{"compound": "fcc Ir Σ3(112)[1-10] symmetric tilt GB with Al solute", "system": "substituting for Ir, 5.52 solute atoms per nm²", "method": "DFT-r2SCAN", "shortest Al-Ir distance [Å]": 2.57, "shortest Al-Al distance [Å]": 2.72, "Bader charge of the Al solute [e]": 2.27, "expansion normal to the boundary, relative to the clean one [Å]": -0.07}
{"compound": "amorphous Al2O3 with 7.2×10¹⁴ OH/cm²", "system": "reaction [C6H4N3]* + MoO2Cl2 → Cl* + [C6H4N3]MoO2Cl at a full inhibitor layer of benzotriazole (bound by benzotriazole + OH* → C6H4N3* + H2O; 3.6 per nm²), 1.11 nm² cell, gas at 10 Pa", "method": "transition-state theory on r²SCAN+rVV10", "remark": "not checked against measurements; from a constrained structure, not a true saddle; one patch of a glass that a learned potential made; the slab has a lower form; the top may be a constrained point on the way into the layer; with estimated vibrations", "log10 of the net rate per site in s⁻¹, ignoring competing reactions (250 °C)": -16.5, "log10 of the net rate per site in s⁻¹, ignoring competing reactions (400 °C)": -13.1, "log10 of the net rate per site in s⁻¹, ignoring competing reactions (550 °C)": -10.9}
{"compound": "thermal atomic layer deposition of Mo on Mo(110) using MoOCl4, HI and H2, pulsed in that order", "system": "doses: 10 Pa for 2 s then 100 Pa for 10 s then 100 Pa for 10 s, with 5 s purges", "method": "a mean-field microkinetic model on r²SCAN+rVV10//rev-vdW-DF2 (worse than guessing on published processes)", "remark": "this model missed its lab check; saturation is unsure, as dense layers rebuild the surface; no growth of Mo, with solid MoO2 favoured; that may be false, as this functional puts deposition too far uphill", "net Mo growth per cycle (100 °C) [atoms/nm²]": 0.00, "net Mo growth per cycle (200 °C) [atoms/nm²]": 0.00, "net Mo growth per cycle (300 °C) [atoms/nm²]": 0.00, "net Mo growth per cycle (400 °C) [atoms/nm²]": 0.00}
{"compound": "amorphous indium gallium zinc oxide with an atomic ratio of In:Ga:Zn = 3:1:1", "system": "In atom (bonded to 5 O; 2.59 Å from the defect) at interstitial H (charge +1; as a hydroxyl; nearest metals In at 2.6 Å, In at 2.6 Å, In at 2.8 Å, In at 2.9 Å and In at 3.1 Å)", "method": "DFT-r2SCAN", "remark": "not checked against measurements; a learned potential made the glass; without the cell's charged background, about 0.2 eV higher per unit of positive charge; with the core hole its sign may differ", "initial-state In 1s binding-energy shift (relative to its element's mean in the defect-free film) [eV]": 0.54, "initial-state In 1s binding-energy shift (relative to the same atom without the defect) [eV]": 0.28}
{"compound": "IrCuB", "space_group": "Fdd2", "system": "r2SCAN structure, axes c < a < b", "method": "r²SCAN+SOC + Boltzmann transport with a constant mean free path", "remark": "the same calculation in r2SCAN missed its lab check", "ordinary weak-field Hall coefficient at 295 K (negative if electron-like) (field along a) [×10⁻¹⁰ m³/C]": 0.926, "ordinary weak-field Hall coefficient at 295 K (negative if electron-like) (field along b) [×10⁻¹⁰ m³/C]": -2.53, "ordinary weak-field Hall coefficient at 295 K (negative if electron-like) (field along c) [×10⁻¹⁰ m³/C]": 6.84, "ordinary weak-field Hall coefficient at 295 K (negative if electron-like) (averaged over directions) [×10⁻¹⁰ m³/C]": 1.75}
{"compound": "polar o-phase (Pca21) ZrO2 (001) film with 12 layers of metal ions and vacuum on both sides", "system": "polar axis c, 1×2 cell, with 1 × (O²⁻ added on the positive face and O²⁻ taken off on the negative face) per 53 Å² cell", "method": "r²SCAN+rVV10", "remark": "not checked against measurements", "effective coordination number in cation layer 7 (counted from the polarization's positive face)": 6.8, "effective coordination number in cation layer 8 (counted from the polarization's positive face)": 6.8, "effective coordination number in cation layer 9 (counted from the polarization's positive face)": 6.8, "effective coordination number in cation layer 10 (counted from the polarization's positive face)": 6.7, "effective coordination number in cation layer 11 (counted from the polarization's positive face)": 6.4, "effective coordination number in cation layer 12 (counted from the polarization's positive face)": 5.1}
{"compound": "a 4-atom Sb cluster on monolayer WS2", "system": "lowest form found, unreacted with the surface", "method": "r²SCAN+rVV10", "remark": "this method missed its lab check", "binding energy per atom against isolated adatoms (positive if bound) [eV]": 2.17, "energy to detach one atom as an isolated adatom [eV]": 3.62, "binding energy per atom against free atoms (positive if bound) [eV]": 2.41, "energy to split into adsorbed clusters of 2 and 2 atoms [eV]": 3.32}
{"compound": "dangling bond on an N atom bonded to two Ga and one Al, near Si3N4/polar-Al0.25Ga0.75N interfaces", "system": "1.0 Å into the Al0.25Ga0.75N from interface 2, the N face, (000-1), of Al0.25Ga0.75N against Si3N4, total charge 0, reaction: N-H + H′2 → N-H′ + HH′", "method": "DFT-r2SCAN", "remark": "one path at one site in one model; an end point may not be fully relaxed; the path dips below its end; not checked against measurements", "reaction energy (final less initial state) [eV]": 0.00}
{"compound": "gaseous Ge(OH)4", "system": "name: tetrahydroxygermane", "method": "ωB97M-V//ωB97X-D3(BJ)", "change in the cation's energy on relaxing from the neutral's geometry [eV]": -0.97}
{"compound": "Si(100)-(2×1), with one H on each dimer atom versus amorphous SiO2 with 4.1 OH per nm²", "system": "initial uptake of HfCl4 after the inhibitor butylphosphonic acid (100 Pa; a layer with a one-molecule gap in each cell wherever it stays), precursor at 10 Pa", "method": "transition-state theory on rev-vdW-DF2//r²SCAN+rVV10 (no better than guessing on published processes)", "remark": "this method missed its lab check on sticking probabilities; first steps on ideal surfaces, not a film's selectivity; one patch of a glass that a learned potential made; the limits are for a further step that takes 1 s or no time; the slab has a lower form; this approach missed its lab check on selectivity; uptake on SiO2 may be too high", "lower limit of log10 of the uptake rate on H-terminated Si over that on SiO2 (150 °C)": -19.8, "lower limit of log10 of the uptake rate on H-terminated Si over that on SiO2 (250 °C)": -16.8, "lower limit of log10 of the uptake rate on H-terminated Si over that on SiO2 (350 °C)": -14.8, "upper limit of log10 of the uptake rate on H-terminated Si over that on SiO2 (150 °C)": -13.5, "upper limit of log10 of the uptake rate on H-terminated Si over that on SiO2 (250 °C)": -11.7, "upper limit of log10 of the uptake rate on H-terminated Si over that on SiO2 (350 °C)": -10.5}
{"compound": "amorphous form of InGaZnO4", "system": "O atom (bonded to 1 In and 3 Zn; 3.85 Å from the defect) at interstitial H (charge -1; as a hydroxyl; nearest metals Zn at 2.4 Å, Ga at 2.4 Å, Zn at 2.5 Å, In at 2.7 Å and In at 2.8 Å)", "method": "LAK on r²SCAN geometries", "remark": "such values missed their lab check; a learned potential made the glass; metals trap two of the electrons, and in HSE06 such forms are almost never as stable as charge +1", "quadrupole coupling C_Q of ¹⁷O [MHz]": -1.34}
{"compound": "gaseous TeH(SiMe3)", "system": "name: hydrido(trimethylsilyl)tellurium", "method": "binary-encounter-Bethe (BEB) theory on Hartree-Fock orbitals with an ωB97M-V threshold", "remark": "not checked against measurements", "total electron-impact ionization cross section at 10 eV [Å²]": 0.681, "total electron-impact ionization cross section at 12 eV [Å²]": 1.74, "total electron-impact ionization cross section at 15 eV [Å²]": 3.83, "total electron-impact ionization cross section at 20 eV [Å²]": 8.06, "total electron-impact ionization cross section at 30 eV [Å²]": 13.5, "total electron-impact ionization cross section at 50 eV [Å²]": 17.3}
{"compound": "In-Zn-O in the amorphous phase (In:Zn at. ratio 1:1)", "system": "Zn atom (bonded to 4 O at 1.92 to 1.98 Å), defect-free, quenched sample 2", "method": "LAK on r²SCAN geometries", "remark": "such values missed their lab check; a learned potential made the glass", "quadrupole coupling C_Q of ⁶⁷Zn [MHz]": 18.9}
{"compound": "interstitial H in amorphous In-Ga-Zn oxide (In:Ga:Zn = 1:2:1)", "system": "Fermi level at the conduction band minimum, against ½H2", "method": "DFT-HSE06", "remark": "a learned potential made the glass; not checked against measurements; some of its traps are shallow in r2SCAN, and may ionise in a larger cell", "standard deviation over sites of the formation energy (charge -1) [eV]": 0.39}
{"compound": "product complex of the gas-phase ligand exchange SiH3N(CH3)2 + Zn(C2H5)2 → SiH2(CH2CH3)(N(CH3)2) + ZnH(C2H5)", "system": "singlet", "method": "PBE0-D3(BJ)//ωB97X-D3(BJ)", "remark": "not checked against measurements", "enthalpy at 298 K relative to the separated reactants [kJ/mol]": -68.3}
{"compound": "methylated amorphous SiO2 with 2.8 Si-CH3/nm² and 1.4 OH/nm² (model of SiOCH)", "system": "reaction [C2H3O2]* + Ru(chd)(CO)3 → [C2H3O2]Ru(chd)(CO)2* + CO (Ru(chd)(CO)3 = tricarbonyl(1,3-cyclohexadiene)ruthenium) at a full inhibitor layer of acetic acid (bound by AcOH + OH* → C2H3O2* + H2O; 0.7 per nm²), 1.45 nm² cell, gas at 10 Pa", "method": "transition-state theory on optB88-vdW//r²SCAN+rVV10", "remark": "not checked against measurements; an unconfirmed saddle; one patch of a glass that a learned potential made; the slab may have a lower form; with estimated vibrations", "log10 of the net rate per site in s⁻¹, ignoring competing reactions (150 °C)": -13.7, "log10 of the net rate per site in s⁻¹, ignoring competing reactions (250 °C)": -11.2, "log10 of the net rate per site in s⁻¹, ignoring competing reactions (350 °C)": -9.4}
{"compound": "In-Ga-O in the amorphous phase (In:Ga at. ratio 1:2)", "system": "H atom (neighbours Ga at 1.79 Å (which has 3 O), Ga at 2.16 Å (4 O); nearest O at 2.32 and 2.51 Å; H at 0.910 Å) at an O vacancy holding two H (charge +1; as H2; the missing O was bonded to 4 Ga; nearest metals Ga at 1.9 Å, Ga at 2.2 Å, Ga at 2.3 Å, Ga at 2.3 Å and Ga at 3.3 Å)", "method": "HSE06 on r²SCAN geometries", "remark": "a learned potential made the glass; this form is never the stable one in HSE06", "net s spin on the atom (in its PAW sphere) [electrons]": 0.030}
{"compound": "the gas-phase dissociative ionization e⁻ + GeH(OH)3 → GeH(OH)2 + OH⁺ + 2 e⁻", "method": "r²SCAN-D4//ωB97X-D3(BJ)", "remark": "not checked against measurements", "thermochemical threshold energy at 0 K [eV]": 17.29}
{"compound": "aqueous conversion of [Ce(C2H4NO2)(OH)(H2O)5]⁺ (distorted dodecahedral, doublet, ligand bound by 1 amine N and 1 carboxyl O) to [Ce(C2H4NO2)(OH)(H2O)3]⁺ (octahedral, doublet, ligand bound by 1 amine N and 1 carboxyl O)", "system": "balanced by liquid water; ligand, in any protonation state: glycinate", "method": "PBE0-D3(BJ)/SMD//B3LYP-D4 with no outer waters", "remark": "not checked against measurements", "standard Gibbs energy change at 25 °C [kJ/mol]": -3.8}
{"compound": "bare NiAl (110) substrate", "system": "Cl atom (in Cl3MoO; bonded to Mo, and to Al of the surface; Cl-Mo 2.42 Å, Cl-surface Al 2.39 Å; one of 2 alike) of reacted MoOCl4 (split into Cl3MoO (on Al and Ni) and Cl (on Al and Ni)), coverage 1.08 per nm²", "method": "r²SCAN+rVV10", "remark": "other products may be lower", "height above the adsorbate-free surface's top heavy atom [Å]": 2.4}
{"compound": "gaseous GaCl3(C2H4)", "system": "name: trichloro(ethylene)gallium", "method": "ωB97M-V//ωB97X-D3(BJ)", "remark": "not checked against measurements; DFT may falsely share the charge between the ion's pieces", "adiabatic ionization energy (the cation is in loosely held pieces) [eV]": 9.93}
{"compound": "gas-phase reaction MnCl(CO)5 → MnCl(CO)4 + CO", "method": "ωB97M-V//PBE0-D3(BJ)", "remark": "this method missed its lab check", "bond dissociation enthalpy at 298 K [kJ/mol]": 106.2, "Gibbs energy of reaction at 298 K and 1 bar [kJ/mol]": 57, "Gibbs energy of reaction at 500 K and 1 bar [kJ/mol]": 23, "Gibbs energy of reaction at 700 K and 1 bar [kJ/mol]": -11}
{"compound": "Σ59 (553)[1-10] symmetric tilt grain boundary in diamond-cubic C", "method": "DFT-HSE06", "remark": "from thin grains and few k-points, so it can be tenths of an eV off", "theoretical band gap [eV]": 5.41, "highest occupied level relative to the bulk valence band maximum [eV]": -0.25, "lowest empty level relative to the bulk conduction band minimum [eV]": -0.20}
{"compound": "reaction (Cp)* → CHCHCHCHCH* on Si-terminated PtSi(011) (axes b < a < c)", "method": "rev-vdW-DF2", "remark": "this method missed its lab check", "activation barrier from the adsorbed reactant [eV]": 1.79}
{"compound": "RbAu4In2", "space_group": "I4/mcm", "method": "DFT-r2SCAN", "lattice constant a [Å]": 8.949, "lattice constant c [Å]": 8.309, "experiment": "a = 8.835, c = 8.274 Å (293 K, diffraction)"}
{"compound": "the reaction CNH2* → NH2* + C* on Al/Sc-terminated Al3Sc(111)", "method": "r²SCAN+rVV10//rev-vdW-DF2", "remark": "not checked against measurements; an adsorbed atom has sunk below the surface", "reaction energy (each species adsorbed separately) [eV]": -1.38}
{"compound": "TiN(111) capped by 1 ML O in the next-layer N positions, with one in three O bearing H", "system": "reaction O-H* + MoCp2H2 → O-MoH(C5H5)2* + H2 (MoCp2H2 = bis(cyclopentadienyl)dihydridomolybdenum), 0.93 nm² cell, gas at 10 Pa", "method": "transition-state theory on optB88-vdW//r²SCAN+rVV10", "remark": "r2SCAN+rVV10 missed its lab check on sticking probabilities; from a constrained structure, not a true saddle; with estimated vibrations", "Arrhenius activation energy of the reaction from the adsorbed state (250 °C) [eV]": 1.15, "log10 of the rate constant of the reaction from the adsorbed state in s⁻¹ (250 °C)": 1.7, "log10 of the reaction probability per collision (250 °C)": -5.7}
{"compound": "isolated I⁰–Hg⁰ atom pair", "system": "lowest electronic state found, classical scattering by the repulsive part of the potential, by centre-of-mass energy", "method": "scalar-relativistic LDA", "remark": "not checked against measurements", "momentum-transfer cross section (at 100 eV) [Å²]": 5.90, "momentum-transfer cross section (at 300 eV) [Å²]": 3.92, "momentum-transfer cross section (at 1000 eV) [Å²]": 2.30, "momentum-transfer cross section (at 3000 eV) [Å²]": 1.29}
{"compound": "elementary step Nb(CH3)Cl* + * → NbCl* + CH3* on Si-terminated NbSi2(10-12)", "method": "RPBE//rev-vdW-DF2", "activation barrier from the adsorbed reactant [eV]": 0.50}
{"compound": "Cl-atom loss on electron ionization of gaseous SiF2ClBr (products: SiF2Br⁺ + Cl + 2 e⁻)", "method": "B2GP-PLYP-D3(BJ)//ωB97X-D3(BJ)", "remark": "not checked against measurements", "thermochemical threshold energy at 0 K [eV]": 13.14}
{"compound": "Cl transfer from TiCpCl3* to AlH(CH3)2* giving TiCpCl2* and AlH(CH3)2Cl* on Al-terminated γ-TiAl(110)", "method": "rev-vdW-DF2", "remark": "DFT didn't follow the whole path", "Ti-Cl distance in the transition state (breaking bond) [Å]": 2.44, "Cl-Al distance in the transition state (forming bond) [Å]": 3.48, "magnitude of the transition state's imaginary frequency (rigid slab) [cm-1]": 68, "net Bader charge on the adsorbate in the transition state [e]": -1.62, "zero-point correction to the forward barrier [eV]": 0.03}
{"compound": "isolated H⁰–Cl⁰ atom pair", "system": "lowest electronic state found, classical scattering by the repulsive part of the potential, by centre-of-mass energy", "method": "scalar-relativistic LDA", "remark": "not checked against measurements", "momentum-transfer cross section (at 100 eV) [Å²]": 0.727, "momentum-transfer cross section (at 300 eV) [Å²]": 0.297, "momentum-transfer cross section (at 1000 eV) [Å²]": 0.0833, "momentum-transfer cross section (at 3000 eV) [Å²]": 0.0216}